DFT results

Hf3Te (Pm-3n) by PBEsol (remark: without LO-TO splitting) → highest-frequency Γ mode without LO–TO splitting 186 cm-1
HfTaIn4 (#123), +2% biaxial strain in the (001) plane, other dimensions held by HSE06 (remark: without LO-TO splitting) → highest-frequency Γ mode without LO–TO splitting 160 cm-1
SiGeO4 (#18) by PBEsol (remark: without LO-TO splitting) → highest-frequency Γ mode without LO–TO splitting 839 cm-1
In3Tl3AlAs7 (#160) by MACE-MPA-0 (machine-learned potential) (remark: without LO-TO splitting) → highest-frequency Γ mode without LO–TO splitting 306 cm-1
HgSnSTe (#12), on the lattice of PbSnSTe by SevenNet-l3i5 (machine-learned potential) (remark: without LO-TO splitting) → highest-frequency Γ mode without LO–TO splitting 143 cm-1
Pb3CdSe2Te2 (#160) by LDA (remark: without LO-TO splitting) → highest-frequency Γ mode without LO–TO splitting 190 cm-1
GePTe3 (#148) by rVV10 (remark: without LO-TO splitting) → highest-frequency Γ mode without LO–TO splitting 266 cm-1
Sr2CaSe3 (#164) by PBEsol (remark: without LO-TO splitting) → highest-frequency Γ mode without LO–TO splitting 230 cm-1
NaLaZrO4 (#129) by r2SCAN (remark: without LO-TO splitting) → highest-frequency Γ mode without LO–TO splitting 786 cm-1
Sn4GeSi3 (R3m), +6.75% shear strain between [1-100] and [0001] by PBEsol (remark: without LO-TO splitting) → highest-frequency Γ mode without LO–TO splitting 432 cm-1
Ti2TaPd (P4/mmm) by EAM (force field) (remark: without LO-TO splitting) → highest-frequency Γ mode without LO–TO splitting 225 cm-1
MgGeAs2 (Pna21) by PET-MAD-S 1.6 (machine-learned potential) (remark: without LO-TO splitting) → highest-frequency Γ mode without LO–TO splitting 296 cm-1
HfCo2Cu (#123) by BEEF-vdW (remark: without LO-TO splitting) → highest-frequency Γ mode without LO–TO splitting 241 cm-1
MgSnO3 (P21/m) by BEEF-vdW (remark: without LO-TO splitting) → highest-frequency Γ mode without LO–TO splitting 677 cm-1
ZrHfNbN3 (#156), -2.25% biaxial strain in the (0001) plane by PET-OMat-S (machine-learned potential) (remark: without LO-TO splitting) → highest-frequency Γ mode without LO–TO splitting 531 cm-1
Mn2VAl3 (P4/mmm) by r2SCAN (remark: without LO-TO splitting) → highest-frequency Γ mode without LO–TO splitting 337 cm-1
Cu2SiS3 (#36) by SevenNet-l3i5 (machine-learned potential) (remark: without LO-TO splitting) → highest-frequency Γ mode without LO–TO splitting 523 cm-1
NbCo2Cu (P4/mmm) by LDA (remark: without LO-TO splitting) → highest-frequency Γ mode without LO–TO splitting 286 cm-1
SrAg2Se2 (P-3m1) by r2SCAN (remark: without LO-TO splitting) → highest-frequency Γ mode without LO–TO splitting 165 cm-1
MoFeCoPb (#216), on the lattice of CrFeCoPb by r2SCAN (remark: without LO-TO splitting) → highest-frequency Γ mode without LO–TO splitting 211 cm-1
TiAu4Zn3 (P4/mmm) by PBEsol (remark: without LO-TO splitting) → highest-frequency Γ mode without LO–TO splitting 228 cm-1
La3Zn2 (#71) by SG4 (remark: without LO-TO splitting) → highest-frequency Γ mode without LO–TO splitting 155 cm-1
VTe2 (P-6m2), -1% biaxial strain in the (0001) plane by rVV10 (remark: without LO-TO splitting) → highest-frequency Γ mode without LO–TO splitting 277 cm-1
rhombohedral antimony tritelluride (#166), +1.6% uniaxial strain along [1-100], other dimensions held by MACE-MPA-0+D3(BJ) (machine-learned potential) (remark: without LO-TO splitting) → highest-frequency Γ mode without LO–TO splitting 172 cm-1 [observed: unstrained Sb2Te3 (rhombohedral layered tetradymite type, R-3m): highest zone-centre phonon 165.3 cm⁻¹ (single crystal, 300 K, Raman spectroscopy)]